{"formula": "Heusler Rh2CuSn", "sg": "Fm-3m", "xc": "HSE06+D3", "formation energy [eV per atom]": -0.62}
{"formula": "WTe2 (tungsten ditelluride)", "sg": "Pmn2_1, orthorhombic", "xc": "optB88-vdW", "volume [Å³ per atom]": 26.8}
{"formula": "YAlO3 (yttrium orthoaluminate)", "sg": "Pnma, orthorhombic", "xc": "vdW-DF-cx", "bulk modulus [GPa]": 203, "measured": "bulk modulus = 200.4 GPa"}
{"formula": "ScCo2", "sg": "Fd-3m", "xc": "PBE", "spin moment of Co [μB]": 1.13}
{"formula": "gamma'-MoBi2O6", "xc": "HSEsol", "calculated band gap [eV]": 3.72, "measured": "MoBi2O6 (Pca21): optical gap = 2.68 eV (powder, from absorption edge, UV-vis diffuse reflectance)"}
{"formula": "ErPO4", "sg": "I41/amd", "xc": "rev-vdW-DF2", "remark": "4f levels left out", "calculated least direct gap [eV]": 6.01}
{"formula": "tetragonal barium peroxide", "sg": "I4/mmm, tetragonal", "xc": "PBE", "remark": "of the electrons alone, at long wavelengths", "refractive index": 1.88, "birefringence": 0.0495, "measured": "refractive index = 1.85 (at 589 nm, greatest principal value)"}
{"formula": "calcium metagermanate perovskite", "sg": "Pnma, orthorhombic", "xc": "RPBE", "formation energy [eV per atom]": -2.00, "measured": "CaGeO3 (P-1): formation enthalpy = -1280 kJ/mol (298 K, thermochemical tables)"}
{"formula": "orthoferrite SmFeO3", "xc": "revPBE", "remark": "4f moments left out", "spin moment of Fe [μB]": 3.60, "measured": "ordered moment = 3.692 μB (single crystal, for Fe, single-crystal neutron diffraction at 300 K)"}
{"formula": "Lu5Si3", "sg": "P63/mcm", "xc": "OFR2", "volume [Å³ per atom]": 21.9, "measured": "volume = 22.35 Å³/atom (diffraction)"}
{"formula": "fluorite cadmium fluoride", "sg": "Fm-3m, cubic", "xc": "PBEsol", "elastic constant C33 [GPa]": 183, "elastic constant C44 [GPa]": 20.4, "elastic constant C66 [GPa]": 20.4, "measured": "C44 = 21.8 GPa (cubic)"}
{"formula": "chalcopyrite CuAlS2", "sg": "I-42d", "xc": "OFR2", "elastic constant C33 [GPa]": 123, "elastic constant C44 [GPa]": 49.2, "elastic constant C66 [GPa]": 49.0}
{"formula": "GdN", "sg": "Fm-3m", "xc": "PBE0", "calculated least direct gap [eV]": 1.05, "measured": "GdN (Fm-3m): smallest direct gap = 1.58 eV (film, 6.3 nm, 300 K, optical absorption)"}
{"formula": "rutile-type manganese(II) fluoride", "xc": "LAK", "volume [Å³ per atom]": 13.2, "measured": "volume = 13.10 Å³/atom (diffraction)"}
{"formula": "NaCl-type strontium oxide", "xc": "LAK", "calculated least direct gap [eV]": 4.00, "measured": "smallest direct gap = 5.79 eV (NaCl structure, 2 K, at X)"}
{"formula": "half-Heusler titanium cobalt antimonide", "xc": "LDA", "elastic constant C33 [GPa]": 304, "elastic constant C44 [GPa]": 75.7, "elastic constant C66 [GPa]": 75.7}
{"formula": "Rb4GeP4S12", "sg": "C2/c, monoclinic", "xc": "r²SCAN", "formation energy [eV per atom]": -0.81}
{"formula": "B4C", "sg": "Cm", "xc": "AM05", "bulk modulus [GPa]": 244, "measured": "B4C (R-3m): bulk modulus = 247 GPa"}
{"formula": "FeB-type hafnium monosilicide", "xc": "rev-vdW-DF2", "formation energy [eV per atom]": -0.81, "measured": "formation enthalpy = -142 kJ/mol (298 K)"}
{"formula": "Nb2Rb3AsSe11", "sg": "Cc, monoclinic", "xc": "r2SCAN0", "lattice constant a [Å]": 15.213, "lattice constant b [Å]": 13.554, "lattice constant c [Å]": 10.151, "cell angle β [degrees]": 99.29}
{"formula": "Cs3Nb2AsSe11", "sg": "Cc", "xc": "r2SCAN0", "formation energy [eV per atom]": -0.96}
{"formula": "La4Ni3O10", "sg": "Cmce", "xc": "vdW-DF3-opt2", "calculated band gap [eV]": 0.00}
{"formula": "foordite (tin niobate)", "xc": "r²SCAN", "volume [Å³ per atom]": 13.0, "measured": "volume = 12.87 Å³/atom (diffraction)"}
{"formula": "cubic barium titanate", "xc": "PET-MAD (a learned potential that was trained on r2SCAN), at its own relaxed structure and not DFT's", "formation energy [eV per atom]": -3.43, "measured": "BaTiO3 (P4mm): formation enthalpy = -1659.8 kJ/mol (298 K)"}
{"formula": "LiCa3OsO6", "sg": "R-3c", "xc": "optB86b-vdW", "volume [Å³ per atom]": 12.0, "measured": "volume = 12.17 Å³/atom (290 K, diffraction)"}
{"formula": "Tl2TeBr6", "sg": "P4/mnc", "xc": "r2SCAN-L", "calculated least direct gap [eV]": 2.33, "measured": "optical gap = 2.06 eV (optical)"}
{"formula": "alpha′-V2NaO5", "xc": "HSE06+D3", "calculated least direct gap [eV]": 1.61, "measured": "optical gap = 0.9 eV (single crystal, 300 K, ellipsometry)"}
{"formula": "HoPO4 (holmium phosphate)", "sg": "I4_1/amd, tetragonal", "xc": "revTPSS", "remark": "without LO-TO splitting", "highest zone-center phonon [cm⁻¹]": 1039, "measured": "highest zone-centre phonon = 1057 cm⁻¹ (Raman)"}
{"formula": "lawrencite (FeCl2)", "sg": "R-3m", "xc": "LAK", "spin moment of Fe [μB]": 3.56, "measured": "ordered moment = 4.4 μB (hexagonal, for Fe, neutron diffraction)"}
{"formula": "LiInS2 (lithium thioindate)", "sg": "Pna2_1, orthorhombic", "xc": "PBEsol", "lattice constant a [Å]": 6.894, "lattice constant b [Å]": 8.040, "lattice constant c [Å]": 6.485, "measured": "a = 6.887, b = 8.05, c = 6.474 Å (diffraction, on the paper's own axes)"}
{"formula": "Os", "sg": "P63/mmc", "xc": "SCAN", "bulk modulus [GPa]": 465, "measured": "bulk modulus = 395 GPa (quasi-hydrostatic, helium pressure medium, high-pressure compression)"}
{"formula": "perovskite potassium cobalt fluoride", "xc": "r2SCAN-L", "spin moment of Co [μB]": 2.54, "measured": "ordered moment = 3.3 μB (perovskite, for Co)"}